We ran PBEsol+DMFT on CrRh in P4/mmm, #123 and found that its largest lasting moment of a d shell in the paramagnet is 0.770 μB, its largest instantaneous moment of a d shell is 2.263 μB and its mass enhancement of the quasiparticles is 1.684. When CuYTe2 in R3m (on the lattice of CuInTe2) is calculated with HSE06 hybrid DFT, the calculated band gap is 0.90 eV. In the lab, unstrained CuYTe2 (low-temperature trigonal, P-3m1) shows a band gap of 0.6 eV (ceramic). We ran DFT-LDA on CaLa2Te3 in P-3m1, #164 (+3.6% [0001]/[1-100] shear strain) and found that its density of states within about 0.2 eV of the Fermi level is 0.483 states/eV per atom, its energy relative to the unstrained cell is 6.369 meV/atom and its shear stress is 1.819 GPa. We ran r2SCAN meta-GGA on Ca2CsKSb2 in P4mm, #99 (remark: doubtful) and found that its hole mass (harmonic mean over directions) is 1.115 m_e. We ran r2SCAN meta-GGA on Se5TeZn6 in P3m1, #156 (remark: without LO-TO splitting) and found that its top optical phonon is 242 cm-1. We ran TM on CsP3 in I4/mcm, #140 and found that its volume is 35.6 Å³/atom. When F4GaLi in Cmmm, #65 is calculated with RPA@r2SCAN, the energy of formation is -2.94 eV/atom. We ran r2SCAN meta-GGA on CoO2Pd delafossite (+2.4% [11-20]/[0001] shear strain) and found that its phonon-limited resistivity at 300 K is 4.9 μΩ cm. As measured, unstrained CoO2Pd (delafossite, R-3m) has a resistivity of 2100 μΩ cm (along c, 298 K). We ran DFT-LDA on AlCGa3O4 in Cc, #9 and found that its energy of formation is -1.73 eV/atom. When GePd5 in R32, #155 (lattice fixed to that of Pd5Sn) is calculated with PBEsol+DMFT, the largest lasting moment of a d shell in the paramagnet is 0.040 μB, the largest instantaneous moment of a d shell is 0.694 μB and the mass enhancement of the quasiparticles is 1.086. When Ga3P2Sb in P-4m2, #115 is calculated with HSE06 hybrid DFT, the volume is 23.0 Å³/atom. We ran r2SCAN meta-GGA on ordered Sn0.5Ge0.5 in P-6m2, #187 (-3% [0001] uniaxial strain) and found that its volume is 28.2 Å³/atom. We ran HISS on BaCdAu2Ag in F222 and found that its density of states within about 0.4 eV of the Fermi level is 0.352 states/eV per atom. We ran DFT (PBEsol) on Ag2AsBa2Sn in P-6m2, #187 and found that its phonon-limited resistivity at 300 K is 64.6 μΩ cm. We ran HSE03+SOC on N4VW3 in Amm2, #38 (lattice fixed to that of TaW3N4) and found that its calculated band gap is 0.00 eV. When HfMnTi4 in C2/m, #12 (ε_biax = -1.2% in the (001) plane) is calculated with DFT (PBEsol), the volume is 15.9 Å³/atom. When CaScZn4 in Pmmm (-2% biaxial strain in the (001) plane) is calculated with r2SCAN meta-GGA (remark: without LO-TO splitting), the top optical phonon is 248 cm-1. We ran r2SCAN meta-GGA on AlNbRhRu in P4mm, #99 and found that its volume is 14.5 Å³/atom. When CuO4S in I-4, #82 (lattice fixed to that of AgSO4) is calculated with vdW-DF-cx+U, the largest spin moment on one atom is 0.696 μB. Experimentally, unstrained CuO4S (Pnma) has an ordered moment of 1 μB (for Cu, roughly, by neutron diffraction). We ran rev-vdW-DF2 on V4WRu in P4/mmm and found that its density of states within about 0.2 eV of the Fermi level is 0.601 states/eV per atom. When InIrRuTi in F-43m, #216 is calculated with DFT (PBEsol), the density of states within about 0.2 eV of the Fermi level is 0.168 states/eV per atom, the mean Fermi velocity is 2.735 10⁵ m/s, the shear modulus (Hill average) is 102.7 GPa, the Young's modulus (Hill average) is 267.6 GPa, the elastic constant C11 is 341.9 GPa and the elastic constant C12 is 169.7 GPa. When Ge3Y in Cmcm, #63 (ε_biax = +2.4% in the (010) plane) is calculated with HISS, the calculated band gap is 0.00 eV. When AuNbTi in P4/nmm, #129 is calculated with MACE-MPA-0 (machine-learned potential), the volume is 17.5 Å³/atom. We ran M06-SX on Hg4S2SeTe in I-42m, #121 (lattice fixed to that of Cd4S2SeTe) and found that its calculated smallest direct gap is 0.154 eV.